DFT results

[r²SCAN] rhombohedral Cu₂YLi₂Si₂ (R3̄m): calculated band gap = 0.00 eV
[HSE06] Cu2Ga2Se3S (Fmm2): calculated band gap = 1.10 eV [experimental value: CuGaS0.5Se1.5 (alloy, I-42d): band gap 1.87 eV (experimental value quoted from Samanta)]
[r2SCAN+rVV10] rhombohedral AgRbCs₃I₃ (R3̄m): calculated band gap = 2.16 eV
[HSE06] orthorhombic ZnCdSrO₃ (Cmcm): calculated band gap = 2.78 eV
[HSE06] hexagonal MgNaN (P6̄m2): calculated band gap = 0.48 eV
[HSE06] orthorhombic Cs₂Te₅ (Cmcm): calculated band gap = 0.91 eV
[HSE06] TaSbO4 (Pna21): calculated band gap = 4.16 eV [experimental value: band gap 3.7 eV (powder, diffuse reflectance)]
[HSE06] TiSi3S8 (P-4): calculated band gap = 2.63 eV
[DD-RSH-CAM with spin-orbit coupling] tetragonal lithium tetraiodoaluminate (LiAlI₄) (I4̄): calculated band gap = 5.55 eV
[DD-r2SCANH with spin-orbit coupling] RbZn(CO3)F (P-6): calculated band gap = 8.86 eV
[r2SCAN+rVV10] hexagonal Pt₂Ba (P6/mmm): calculated band gap = 0.00 eV
[HSE06] tetragonal boron monosulfide (BS) (I4/m): calculated band gap = 2.91 eV [experimental value: BS (rhombohedral (r-BS), R-3m): optical gap 3.1 eV (powder, absorption onset at 400 nm, p-type, UV-vis absorption)]
[PBEsol] orthorhombic Ta₁₅HfO₃₅ (Amm2): calculated band gap = 0.00 eV
[HSE06] alpha-hafnium nitride iodide: calculated band gap = 2.63 eV
[HSE06] orthorhombic potassium trithiostannate (K₂SnS₃) (Cmc2₁): calculated band gap = 2.39 eV
[HSE06] orthorhombic AlMgRbF₆ (Imma): calculated band gap = 8.98 eV
[G0W0 with spin-orbit coupling] tetragonal Al₂BaTe₄ (P4/nbm): calculated band gap = 2.64 eV
[r²SCAN] trigonal Zn₄MgCaAs₄ (P3̄m1): calculated band gap = 0.63 eV
[DD-r2SCANH with spin-orbit coupling] tetragonal cesium hydrogen sulfide (CsHS) (I4/m): calculated band gap = 5.85 eV
[HSE06] tetragonal SrHF₃ (P4/nmm): calculated band gap = 9.32 eV
[r2SCAN+rVV10] Tl2IF (R-3m): calculated band gap = 1.36 eV
[HSE06] rhombohedral LAO: calculated band gap = 5.48 eV [experimental value: band gap 5.6 eV (perovskite)]
[HSE06] tetragonal SnF₃ (I4/mmm): calculated band gap = 2.02 eV
[r2SCAN+rVV10] tetragonal Bi₂NaK (P4/mmm): calculated band gap = 0.00 eV